Simulation summary

Ge7Se8Sn (Cm), +2.4% equibiaxial strain in (001)
functional: LDA
electron effective mass m*: 0.23 m_e

3R-CuO2Rh, +1.5% shear deformation between [0001] and [1-100]
functional: PBEsol
remark: doubtful
electron effective mass m*: 0.52 m_e

MoS6V2 (P42/mnm)
functional: r2SCAN
electronic DOS in a window of about ±0.4 eV centered on the Fermi energy: 0.657 states/eV per atom

CdMg6S8Zn (Cmmm)
functional: HSE06@PBE
theoretical VBM–CBM gap: 1.99 eV

Co2Pd (P63/mmc)
functional: SevenNet-l3i5 (machine-learned potential)
formation energy: 0.22 eV/atom

Hf5Si8Zr3 (C2)
functional: vdW-DF-cx
remark: doubtful: it includes the strain energy of another functional's geometry
formation energy: -0.92 eV/atom

Nb2O10PTa (Pm)
functional: TPSS
theoretical VBM–CBM gap: 1.54 eV

AsBaPSr2 (P4mm)
functional: PET-OMat-S+D3(BJ) (machine-learned potential)
elastic constant C44: 0.69 GPa
polycrystalline Poisson's ratio ν (Hill average): 0.414

AlIn2N3 (Cmc21), -1.6% equibiaxial strain in (100)
functional: PBE
hole effective mass (harmonic mean over directions): 0.345 m_e
strain energy: 5.901 meV atom⁻¹
half-trace of the in-plane stress tensor (compression negative): -4.217 GPa

Hg3Te4Zn (P-4m2), -1.2% equibiaxial strain in (001)
functional: Stillinger-Weber (force field)
lowest zone-center optical phonon frequency (negative if imaginary): 35.25 1/cm

C3HfNbTa (P-3m1), ordered P-3m1 structure with 0% unlike-atom pairs
functional: PBE
formation energy: -0.77 eV/atom

O4TiV (Pmn21)
functional: HSE03
largest atomic spin magnetic moment: 0.764 μB

BiFeO3 (R3c)
functional: PW91
remark: not the ground state
electronic DOS in a window of about ±0.2 eV centered on the Fermi energy: 0.646 states/eV per atom
spin polarisation in the vicinity of the Fermi level: -60.35 %
largest atomic spin magnetic moment: 2.583 μB
experiment: ordered moment 4.11 μB (rhombohedrally distorted perovskite, single crystal, for Fe)

W4S5Se3 (P3m1), -3% biaxial strain in the (0001) plane
functional: AM05
electron effective mass m*: 0.50 m_e

GeSi3TiZr (C2)
functional: PBE
formation energy: -0.50 eV/atom

Ga2InP3 (I-4m2), -3.6% [100] uniaxial strain, lateral dimensions fixed
functional: r2SCAN
avg. NN distance rNN: 2.367 angstrom
smallest first-neighbour distance of phosphorus: 2.334 angstrom
maximum distance from P to its first-shell neighbors: 2.504 angstrom

NiPd4PtSi3 (Pm)
functional: PBE
remark: doubtful: it includes the strain energy of another functional's geometry
formation energy: -0.59 eV/atom

As2S3, two-dimensional structure, cell parameters taken from As2Se3
functional: revPBE+D3
theoretical VBM–CBM gap: 0.69 eV

Ag2Cl6Re (R-3)
functional: PBEsol
remark: not the ground state
total magnetic moment per atom: 0.33 Bohr magnetons per atom

Ba2ZrTiO6 (Fm-3m), +1.5% biaxial strain in the (001) plane
functional: PBEsol
remark: without LO-TO splitting
highest optical phonon frequency at Γ: 760 1/cm

O6PbSrTi2 (Pmm2), under 8 GPa pressure
functional: PBE
maximum distance from Ti to its first-shell neighbors: 1.972 angstrom
volume strain εV: -14.04 %

AlN2Y (R-3m)
functional: PBEsol
compression modulus: 198 GPa

Al2O6ScY (I-42m)
functional: PBEsol0
theoretical VBM–CBM gap: 5.41 eV

MgZnO2 (P3m1)
functional: LDA
hole effective mass (harmonic mean over directions): 0.901 m_e